Computed values

PET-OMAD-S (machine-learned potential) predicts that MgAg2SnSe4 (I-42m) (biaxial ε∥ = -1.5%, (110) plane) has a V/N of 26.4 A^3/atom. MS1 predicts that ThSnSe3 (P2_1/m) has a V/N of 28.3 A^3/atom. HISS gives Al2TaC2 (Immm) (under an applied pressure of 4.5 GPa) a V/N of 11.5 A^3/atom. r2SCAN+rVV10 gives silver chromium thiophosphate (AgCrP2S6) (P2/c) (uniaxially strained by -2.4% along [001]) (remark: not the ground state) a V/N of 20.0 A^3/atom. When unstrained AgCrP2S6 (P2/c) is measured, the volume is 20.32 Å³/atom (diffraction). EAM (force field) gives fcc copper (uniaxially strained by +3% along [001]) a V/N of 11.9 A^3/atom. When unstrained Cu (Fm-3m) is measured, the volume is 11.81 Å³/atom (diffraction). r²SCAN gives Sr2YFe3O9 (P-3m1) a V/N of 11.1 A^3/atom. rigid-ion Morse (force field) gives BaAl2ZrO6 (R32) a V/N of 10.9 A^3/atom. LDA predicts that alpha-silver aluminate (uniaxially strained by -2.4% along [1-100]) has a V/N of 10.5 A^3/atom. In experiments on unstrained AgAlO2 (P63/mmc), the volume is 11.09 Å³/atom (diffraction).